Simulation summary

Within LDA, trigonal titanium tantalum niobium carbide Ti2Ta3Nb3C4 [P3m1, no. 156] is found to have a computed band gap of 0.0 eV.
Measurements on unstrained WSe2 (P63/mmc) find a band gap of 1.2 eV (indirect). 2H-tungsten diselenide (+1.6% [1-100] uniaxial strain) was studied in GW (G₀W₀@PBE), where its computed band gap equals 1.2 eV.
Within GW (G₀W₀@PBE), trigonal ordered GaSe0.75S0.25 [P3m1, no. 156] is found to have a computed band gap of 2.1 eV.
Within GW (G₀W₀@LDA), cubic hafnium tin oxide HfSnO4 [F-43m, no. 216] is found to have a computed band gap of 6.3 eV.
In experiments on AlGa2N3 (alloy, P63mc), the band gap is 4.09 eV (film, photoluminescence peak). tetragonal aluminum gallium nitride AlGa2N3 [I-4m2, no. 119] was studied in WC, where its computed band gap equals 2.5 eV.
orthorhombic tin lead silicide Sn4PbSi3 [Pmm2, no. 25] was studied in PBE, where its computed band gap equals 0.0 eV.
Within GW (G₀W₀@PBE), tetragonal B2AsSb [P-4m2, no. 115] ((001) in-plane biaxial strain of +1%) is found to have a computed band gap of 1.3 eV.
trigonal Sr2SbCl [P3m1, no. 156] was studied in HSE06@PBE, where its computed band gap equals 1.8 eV.
α-cristobalite-type carbon dioxide [P4_12_12, no. 92] (at a pressure of 9 GPa) was studied in GW (G₀W₀@PBE), where its computed band gap equals 9.7 eV.
A sheet of CdGeI6 was studied in r²SCAN+SOC, where its computed band gap equals 0.5 eV.
Within PBE+D3(BJ), rhombohedral WSTe [R3m, no. 160] is found to have a computed band gap of 0.5 eV.
Within LDA, SnPbSeTe [P4/mmm] (-1.5% uniaxial strain along [001]) is found to have a computed band gap of 0.0 eV.